First-principles data

At the r2SCAN meta-GGA level, SrScHfPt2 in I-4m2, No. 119 shows a volume of 23.3 Å³/atom.
According to r2SCAN meta-GGA, Y4CTe2 in C2/m has a volume of 25.1 Å³/atom.
According to PET-OMat-S+D3(BJ) (machine-learned potential), ordered In0.1Ga0.7Al0.2As0.2Sb0.8 in Pm, No. 6 has a volume of 28.3 Å³/atom.
At the r2SCAN meta-GGA level, Co4Cu3Ag3Al4 in P-1, No. 2 shows a volume of 13.0 Å³/atom.
At the PET-OMat-S (machine-learned potential) level, Ge5As in C2/m, No. 12 shows a volume of 20.0 Å³/atom.
According to r2SCAN meta-GGA, TiIrRh in P2/c, No. 13 has a volume of 14.4 Å³/atom.
According to r2SCAN meta-GGA, ordered Mg0.4Zn0.6S0.8Se0.2 in Cm, No. 8 has a volume of 21.4 Å³/atom.
At the r2SCAN meta-GGA level, Ca2GeS4 in Fddd shows a volume of 25.1 Å³/atom.
According to PET-OMAD-S (machine-learned potential), In3Al2N4As in Cm has a volume of 15.6 Å³/atom.
According to MACE-MPA-0 (machine-learned potential), TaRh5Ga4 in P4/mmm, No. 123 has a volume of 14.4 Å³/atom.
At the GGA-PBEsol level, hexagonal UPt3 shows a volume of 17.3 Å³/atom. In the lab, it shows a volume of 17.62 Å³/atom (diffraction).
At the r2SCAN meta-GGA level, ordered Cd0.25Hg0.25Zn0.5Se in Pm, No. 6 shows a volume of 25.8 Å³/atom.
At the PET-MAD-S 1.6 (machine-learned potential) level, TlF3 in Pnma shows a volume of 12.5 Å³/atom. In the lab, it shows a volume of 12.25 Å³/atom (diffraction).
At the r2SCAN meta-GGA level, BaInP in Pnma, No. 62 shows a volume of 30.4 Å³/atom.
According to rev-vdW-DF2, Ta2ZnBr5Cl in Cm has a volume of 23.7 Å³/atom.
At the GGA-PBEsol level, Ba2TiSnO6 in P4/mmm shows a volume of 13.3 Å³/atom.
At the r2SCAN meta-GGA level, Co3NiPt4 in P1, No. 1 shows a volume of 13.3 Å³/atom.
At the GGA-PBEsol level, CdSnBi2 in I-42d, No. 122 shows a volume of 37.5 Å³/atom.
At the MACE-MPA-0+D3(BJ) (machine-learned potential) level, LiBa3SrBi3O12 in R-3m, No. 166 shows a volume of 15.4 Å³/atom.
At the GGA-PBEsol level, Sc2Se in P63/mmc shows a volume of 21.9 Å³/atom.
At the PET-OMat-S (machine-learned potential) level, HfTiGe in P-62m, No. 189 shows a volume of 17.8 Å³/atom.
According to GGA-PBEsol, CdSnAsSb in Cc, No. 9 has a volume of 31.0 Å³/atom.
According to HISS+SOC, In6AlGaPtO8 in F-43m has a volume of 14.3 Å³/atom.
According to PET-MAD-S 1.6 (machine-learned potential), Sc3AsSe2 in C2/m has a volume of 20.5 Å³/atom.